Computed values

## MgSc3N (Pm-3m, #221)
PET-OMAD-S (machine-learned potential) results
volume: 17.7 Å³/atom

## Sn3Si2C3 (Fmm2, #42)
HISS results
volume: 17.2 Å³/atom

## NbW3CN3 (P-6m2, #187)
BEEF-vdW results
volume: 10.6 Å³/atom

## Sc2YAlO6 (R-3, #148)
PET-OMAD-S (machine-learned potential) results
volume: 11.7 Å³/atom

## Ti4Ru3Cu (Pmmm)
r2SCAN+D3(BJ)-ATM+SOC results
volume: 14.3 Å³/atom

## RbPtO6I (P312, #149)
r2SCAN+D3(BJ)-ATM results
volume: 16.4 Å³/atom

## B2AsN (P-4m2, #115), (001) biaxial strain, ε = +1.5%
HISS results
volume: 9.5 Å³/atom

## stibnite Sb2S3 (Pnma, #62), (001) biaxial strain, ε = +1.5%
r2SCAN+D3(BJ) results
volume: 25.1 Å³/atom
measured: unstrained Sb2S3 (Pnma): volume = 24.33 Å³/atom (225 K, diffraction)

## BaMg2Cu2 (I4/mmm, #139), +0.75% strain applied along the [001] axis
r²SCAN results
volume: 23.6 Å³/atom

## In3Al2As3Sb2 (R3m, #160)
MACE-MPA-0 (machine-learned potential) results
volume: 29.6 Å³/atom

## VPt (P4/mmm, #123), -1% strain applied along the [001] axis
PBEsol results
volume: 13.8 Å³/atom
measured: unstrained VPt (P4/mmm): volume = 14.08 Å³/atom (diffraction)

## Pt10GaSn (P-1, #2)
PET-OMat-S (machine-learned potential) results
volume: 15.9 Å³/atom

## Zr4GeC2S (P-6m2, #187)
LDA results
volume: 15.4 Å³/atom

## Be3ZnSe4 (P-43m), +1.5% biaxial strain in the (110) plane
r²SCAN results
volume: 19.0 Å³/atom

## SnSi3 (P3m1, #156), pressure: 4 GPa
AM05 results
volume: 22.3 Å³/atom

## LaIn2BiS4 (P2/m, #10)
PET-OMat-S (machine-learned potential) results
volume: 28.1 Å³/atom